DFT results

(001) Au2Ti surface (space group I4/mmm), film thickness 12.7 Å | GGA-PBEsol | net magnetic moment μ: 0.13 μB/atom
D03 Fe3Co (space group Fm-3m), (110) surface, 8.0 Å film | GGA-PBE | net magnetic moment μ: 2.43 μB/atom
Sr2MoCrO6 (space group P4/mmm) | DFT-LDA (remark: not the ground state) | net magnetic moment μ: 0.19 μB/atom
(110) Heusler GaMnCo2 surface, film thickness 4.0 Å | GGA-PBEsol | net magnetic moment μ: 1.27 μB/atom
(100) FeNi surface (space group Pmmn), film thickness 3.8 Å | DFT-LDA | net magnetic moment μ: 1.69 μB/atom
AlMn3C (space group Pm-3m) | revTPSS | net magnetic moment μ: 1.57 μB/atom; vs measured: net moment 0.72 μB/atom (extrapolated to 0 K, from the saturation magnetisation, on an induction-melted alloy)
NaMnSb (space group P4/nmm), (100) surface, 8.7 Å film | GGA-PBEsol (remark: not the ground state) | net magnetic moment μ: 1.06 μB/atom
(100) CoFeB2 surface (space group Pmn2_1), film thickness 7.5 Å | WC | net magnetic moment μ: 0.30 μB/atom